At the SevenNet-0 (machine-learned potential) level, tetragonal TaTiNb₄Si₄ (space group P4/m) (remark: without LO-TO splitting) shows a highest zone-center phonon of 395 cm⁻¹. According to DFT-PBEsol, GaAl2BN4 (space group Pm) (remark: without LO-TO splitting) has a highest zone-center phonon of 888 cm⁻¹. At the PET-OMAD-S (machine-learned potential) level, trigonal LaAl₂Si₂ (space group P3̄m1) (remark: without LO-TO splitting) shows a highest zone-center phonon of 362 cm⁻¹. According to MACE-MPA-0 (machine-learned potential), orthorhombic MnIr₂ (space group Cmmm) (remark: without LO-TO splitting) has a highest zone-center phonon of 219 cm⁻¹. According to PET-OMat-S (machine-learned potential), orthorhombic Ag₂SiSe₂Te (space group Cmc2₁) (remark: without LO-TO splitting) has a highest zone-center phonon of 412 cm⁻¹. According to rVV10, monoclinic HfTiSe₄ (space group P2/m) (under biaxial strain of +1% in the (100) plane) (remark: without LO-TO splitting) has a highest zone-center phonon of 246 cm⁻¹. According to SevenNet-l3i5 (machine-learned potential), BaMgHg2Al2 (space group P-3m1) (remark: without LO-TO splitting) has a highest zone-center phonon of 207 cm⁻¹. At the DFT-r2SCAN level, kesterite-type Cu₂ZnGeTe₄ (under biaxial strain of -0.5% in the (110) plane) (remark: without LO-TO splitting) shows a highest zone-center phonon of 216 cm⁻¹. According to DFT-r2SCAN, rhombohedral HgZn₃STe₃ (space group R3m) (lattice fixed to that of HgCd₃STe₃) (remark: without LO-TO splitting) has a highest zone-center phonon of 259 cm⁻¹. At the DFT-r2SCAN level, tetragonal Hg₄LaCd (space group P4/mmm) (remark: without LO-TO splitting) shows a highest zone-center phonon of 104 cm⁻¹. At the Stillinger-Weber (force field) level, orthorhombic Hg₄CdSe₄Te (space group Imm2) (remark: without LO-TO splitting) shows a highest zone-center phonon of 236 cm⁻¹. According to CHGNet 0.3.0 (machine-learned potential), monoclinic ZrNbSi₂O₇ (space group C2) (remark: without LO-TO splitting) has a highest zone-center phonon of 1039 cm⁻¹. According to PET-MAD-S 1.6+D3(BJ) (machine-learned potential), monoclinic CaPS₂Br (space group C2/m) (remark: without LO-TO splitting) has a highest zone-center phonon of 494 cm⁻¹. At the DFT-r2SCAN level, cubic ScHfMo₄ (space group F4̄3m) (under an applied pressure of 5 GPa) (remark: without LO-TO splitting) shows a highest zone-center phonon of 337 cm⁻¹. At the DFT-r2SCAN level, tetragonal GaB₂N₂P (space group I4̄m2) (remark: without LO-TO splitting) shows a highest zone-center phonon of 943 cm⁻¹. According to DFT-HSE06, hexagonal InLuZn (space group P6̄2m) (remark: without LO-TO splitting) has a highest zone-center phonon of 188 cm⁻¹. At the PET-OMat-S (machine-learned potential) level, orthorhombic In₆PSb₅ (space group C222) (under an applied pressure of 0.5 GPa) (remark: without LO-TO splitting) shows a highest zone-center phonon of 272 cm⁻¹. As measured, ZnSe (zincblende, F-43m) has a highest zone-centre phonon of 207 cm⁻¹ (Raman scattering). At the DFT-PBEsol level, trigonal ZnSe (space group P3m1) (remark: without LO-TO splitting) shows a highest zone-center phonon of 244 cm⁻¹. According to SevenNet-0 (machine-learned potential), NiAgIn (space group Imma) (remark: without LO-TO splitting) has a highest zone-center phonon of 243 cm⁻¹. At the DFT-PBEsol level, rhombohedral LuTlS₂ (space group R3̄m) (remark: without LO-TO splitting) shows a highest zone-center phonon of 277 cm⁻¹. At the MACE-MPA-0 (machine-learned potential) level, orthorhombic Ca₂CuNiIn₄ (space group Amm2) (remark: without LO-TO splitting) shows a highest zone-center phonon of 166 cm⁻¹. At the rVV10 level, Hf3Zr2SSe9 (space group P3m1) (remark: without LO-TO splitting) shows a highest zone-center phonon of 286 cm⁻¹. According to DFT-PBEsol, tetragonal Ti₄Mn (space group I4/m) (lattice fixed to that of Ti₄Mo) (remark: without LO-TO splitting) has a highest zone-center phonon of 262 cm⁻¹. At the DFT-PBEsol level, Mn5Fe (space group P-62m) (remark: without LO-TO splitting) shows a highest zone-center phonon of 299 cm⁻¹. At the rev-vdW-DF2 level, Mg2Ga2S3Te2 (space group P-3m1) (remark: without LO-TO splitting) shows a highest zone-center phonon of 421 cm⁻¹. According to DFT-PBEsol, anti-Ruddlesden-Popper Ca₄P₂O (remark: without LO-TO splitting) has a highest zone-center phonon of 463 cm⁻¹. At the r²SCAN+D3(BJ) level, rhombohedral As₂SSe₂ (space group R3̄m) (remark: without LO-TO splitting) shows a highest zone-center phonon of 270 cm⁻¹. In experiments on unstrained ZrGeO4 (I41/a), the highest zone-centre phonon is 802 cm⁻¹ (powder, Raman spectroscopy). According to DFT-r2SCAN, scheelite ZrGeO₄ (under biaxial strain of +1.5% in the (001) plane) (remark: without LO-TO splitting) has a highest zone-center phonon of 771 cm⁻¹. According to PET-MAD-S 1.6 (machine-learned potential), Nb3W (space group Fm-3m) (remark: without LO-TO splitting) has a highest zone-center phonon of 194 cm⁻¹. According to PBEsol0, tetragonal LiZn₂ScSe₄ (space group I4̄2m) (under an applied pressure of 0.5 GPa) (remark: without LO-TO splitting) has a highest zone-center phonon of 370 cm⁻¹. At the r²SCAN+D3(BJ) level, monoclinic Sn₅GeAs₆ (space group Cm) (remark: without LO-TO splitting) shows a highest zone-center phonon of 262 cm⁻¹. According to PET-OMat-S (machine-learned potential), HfZrRh2As2 (space group P-4m2) (remark: without LO-TO splitting) has a highest zone-center phonon of 226 cm⁻¹.